PBEsol+DMFT predicts that CuHfF₆ (copper hafnium fluoride) (R3̄, rhombohedral) has a maximum PM-phase persistent d-shell moment of 0.961 μ_B and a largest instantaneous d-shell magnetic moment of 0.982 μ_B.

r2SCAN gives PbMgSn3Se2Te3 (Amm2) (+1% biaxial strain in the (001) plane, other dimensions held) a computed direct gap Eg,dir of 0.419 eV.

r2SCAN+D3(BJ) gives C₁₄H₁₆N₂S₆ (P1̄, triclinic) (at a pressure of 4 GPa) a volume per atom of 9 A^3/atom.

PET-MAD-S 1.6 (machine-learned potential) predicts that Pb₂SSe (P3m1, trigonal) has a formation energy from the elements of -0.6 eV per atom.

PBEsol predicts that the W-Ru-Ir-Pt compound W₂Ru₄IrPt (P1, triclinic) has a volume per atom of 14 A^3/atom.

GW (G0W0@r2SCAN) gives sulphur (P3₂21, trigonal) a computed direct gap Eg,dir of 4.202 eV.

Measurements on unstrained BCuS2 (I-42d) find a band gap of 3.61 eV (powder, UV-Vis diffuse reflectance). HSE06 predicts that BCuS₂ (I4̄2d, tetragonal) (+1.6% biaxial (100) strain at constant perpendicular cell length) has a computed Eg of 2.9 eV.

rMS-RPBEl predicts that Ta₃SnO₈ (tantalum tin oxide) (P2, monoclinic) (remark: doubtful: it includes the strain energy of another functional's geometry) has a formation energy from the elements of -2.2 eV per atom.

MS-B86bl predicts that the Fe-Ni compound Fe₃Ni₅ (R3̄m, rhombohedral) (at a pressure of 2.5 GPa) has a computed Eg of 0.0 eV.

BEEF-vdW gives RuPt₄NiGe₄ (ruthenium platinum nickel germanide) (Amm2, orthorhombic) a volume per atom of 16 A^3/atom.

r2SCAN gives the Pt-Ni-In compound PtNi₄In (P6̄m2, hexagonal) a computed Eg of 0.0 eV.

PBEsol gives IrGe (iridium germanide) (Pnma, orthorhombic) (at a pressure of 6 GPa) a N(E) within ~0.2 eV of EF of 0.528 states/eV per atom.

rev-vdW-DF2 gives Ag₂B₂S₂SeTe (C2, monoclinic) a volume per atom of 19 A^3/atom.

MS2 gives CdNiOS (P4/nmm, tetragonal) a N(E) within ~0.2 eV of EF of 0.448 states/eV per atom.

r2SCAN predicts that Cu₄In₂SnSb (copper indium tin antimonide) (Pm, monoclinic) has a volume per atom of 18 A^3/atom.

HSE06 predicts that O3-NaScO2 (R-3m) has a me* of 1.06 m_e.